Ti4CuTe8 [F-43m] | r²SCAN | electronic DOS in a window of about ±0.4 eV centered on the Fermi energy: 0.667 states/eV per atom | VRH shear modulus G: 21.09 GPa | Hill Young's modulus EH: 55.09 GPa | elastic modulus C11: 73.91 GPa | elastic modulus C12: 34.09 GPa | elastic modulus C44: 21.92 GPa
V5W3Pd4 [I4mm], ordered I4mm structure with 50% unlike-atom pairs | r²SCAN+SOC | electronic DOS in a window of about ±0.4 eV centered on the Fermi energy: 0.761 states/eV per atom
TaAg3Al2 [P63/mmc], on the lattice of TaCu3Al2 | PBEsol | electronic DOS in a window of about ±0.4 eV centered on the Fermi energy: 0.398 states/eV per atom
Co2FeSi [P42/mmc] | BEEF-vdW | electronic DOS in a window of about ±0.4 eV centered on the Fermi energy: 0.703 states/eV per atom | spin polarisation in the vicinity of the Fermi level: -42.04 % | highest spin magnetic moment among all atomic sites: 2.830 μ_B | energy difference ΔE with respect to the Fm-3m ordered configuration: 57.75 meV atom⁻¹; vs experiment: Co2FeSi (L2_1 full Heusler, Fm-3m): ordered moment = 2.6 μB (for Fe, 300 K, XMCD at L2)
AgGaSe2 [Pmn21] | r²SCAN | electronic DOS in a window of about ±0.4 eV centered on the Fermi energy: 0.059 states/eV per atom
Ta2TiWCo8 [P-4m2], pressurized to 2 GPa | r²SCAN | electronic DOS in a window of about ±0.4 eV centered on the Fermi energy: 1.059 states/eV per atom | spin polarisation in the vicinity of the Fermi level: -12.61 % | highest spin magnetic moment among all atomic sites: 1.525 μ_B
SiN2O7 [P6_3/m] | r²SCAN | electronic DOS in a window of about ±0.4 eV centered on the Fermi energy: 0.546 states/eV per atom
Fe5Sn2Si [Cmmm], +3% axial strain in the [010] direction | PBEsol (remark: not the ground state) | electronic DOS in a window of about ±0.4 eV centered on the Fermi energy: 1.037 states/eV per atom | spin polarisation in the vicinity of the Fermi level: 9.94 % | highest spin magnetic moment among all atomic sites: 2.511 μ_B | energy difference ΔE with respect to the unstrained lattice: 3.413 meV atom⁻¹ | uniaxial stress σ (positive in tension): 3.035 GPa